Calculated properties

Task: estimate the DFT-r2SCAN result for Rb2W4O13 (P1) (remark: without LO-TO splitting).
Answer: maximum zone-center phonon frequency (no LO-TO splitting) 994 cm^-1

Q: What does DFT-HSE06 give for monoclinic LiSc(CN2)2 (C2/m, #12)?
A: The calculated Eg^dir is 4.18 eV, the density is 2.40 g/cc and the E_hull (compound itself excluded from the hull) is 10 meV per atom.

Q: What does linear response in PBEsol give for orthorhombic La2Ni2In (Cmmm, #65)?
A: The electron-phonon coupling constant λ is 0.56.
In experiments on La2Ni2In (P4/mbm), the electron–phonon coupling constant is 0.46 (single crystal, by McMillan's formula, McMillan equation).

Q: What does DFT-r2SCAN give for KAcO2 (R-3m)?
A: The E_f is -2.8 eV per atom.

Q: What does r²SCAN+rVV10 give for orthorhombic HgI4 (C222, #21)?
A: The volume is 44 Å^3/atom.

Q: What does DFT-r2SCAN give for thorite (thorium(IV) silicate) (temperature: 600)?
A: The r2SCAN-BTE phonon thermal conductivity at 600 K, maximised over all directions is 8.64 W/m·K, the isotropic average of the lattice thermal conductivity tensor at 600 K without isotopic disorder (phonon Boltzmann equation, r2SCAN meta-GGA) is 7.47 W/m·K, the four-phonon scattering rate of heat-carrying phonons normalized to their total rate at 600 K (Boltzmann equation, r2SCAN functional) is 8 % and the mean free path above which phonons carry half of the heat at 600 K (Boltzmann transport, r²SCAN) is 39.3 nm.

Q: What does DFT-r2SCAN give for Na2FeInO4 (Pmm2)?
A: The density is 4.05 g/cc, the E_hull (compound itself excluded from the hull) is 156 meV per atom and the cohesive energy (E_coh) is 4.26 eV per atom.

Task: estimate the DFT-r2SCAN result for tetragonal Be2SiS4 (I-42m, #121).
Answer: volume 17 Å^3/atom